Simulation summary

Compound, Space group, Case, Method, Remark, Result, experiment
BaPbHf2O6, Pmm2, -, SevenNet-0 (machine-learned potential), -, bulk modulus 146 GPa, -
ordered Sr0.5Ca0.5HfO3, "I-42m, #121", -1.2% equibiaxial strain in (001), PET-MAD-S 1.6 (machine-learned potential), -, V/N 13.0 Å³ per atom, -
rock-salt CsBr, Fm-3m, "-4.5% biaxial strain in the (001) plane, other dimensions held", MACE-MPA-0 (machine-learned potential), without LO-TO splitting, highest phonon wavenumber at q = 0 (without LO–TO splitting) 100 cm⁻¹, unstrained CsBr (Pm-3m): highest zone-centre phonon = 76.39 cm⁻¹ (measured phonon dispersion)
MoNbS3Se, "P3m1, #156", "+3.6% (0001) biaxial strain, out-of-plane dimension fixed", PBE+D3(BJ), -, avg. NN distance r_NN 2.482 Å; shortest Nb–neighbor distance in the first coordination shell 2.463 Å; longest Nb–X distance (X = first-shell neighbor) 2.603 Å, -